Simulation summary

PBEsol predicts that α-Ga4GeO8 has a calculated largest gap near E_F of 2.277 eV and a calculated energy of the lowest unoccupied state relative to the highest occupied state of 2.277 eV.
PBE predicts that CO4Sn (I-4) has an average volume per atom of 13 A^3/atom.
PBEsol gives Al8CuMo2Ni (P4/mmm) a mean density of states in a window of roughly ±0.4 eV centred on E_F of 0.196 states/eV per atom.
MACE-MPA-0 (machine-learned potential) gives Bi3In3SbTl (Amm2) an enthalpy of formation of 0.0 eV atom⁻¹.
PBEsol gives a neutral vacancy on the S sublattice (site 4 of 5) in ordered Cd0.2Mg0.8S (Cm) (supercell size: 30 atoms, reference: pure elements) an E_form of 3.5 eV.
PBEsol predicts that AuCuSn2 (R3) has a unit-cell parameter a of 7.357 angstrom and a lattice parameter c of 15.71 angstrom.
PBE+D3(BJ) gives a 2D sheet of STeW (R3m) (3-layer-thick film) (remark: doubtful) a WF of 5.8 eV.
PET-MAD-S 1.6 (machine-learned potential) predicts that a Sb-for-P substitution (site 4 of 4) in Al3AsP2 (P3m1) (1-in-16 replacement) has an energy of substitution of 1.5 eV.
rVV10 gives OPb (P4/nmm) an average volume per atom of 21 A^3/atom. As measured, it has a volume of 19.67 Å³/atom (182 K, diffraction).
PBEsol predicts that a (10-10)-oriented film of CuNiTe2 (about 7 Å thick, with sulfur in place of the outermost tellurium) has a WF of 5.3 eV.
HSE06 predicts that a neutral vacancy on the Sb sublattice (site 3 of 3) in a sheet of BiSb3Se4Te2 (supercell of 20 atoms) (remark: doubtful) has a WF of 5.8 eV.
LDA gives CaCd2O4Zn (P-42m) an enthalpy of formation of -1.8 eV atom⁻¹.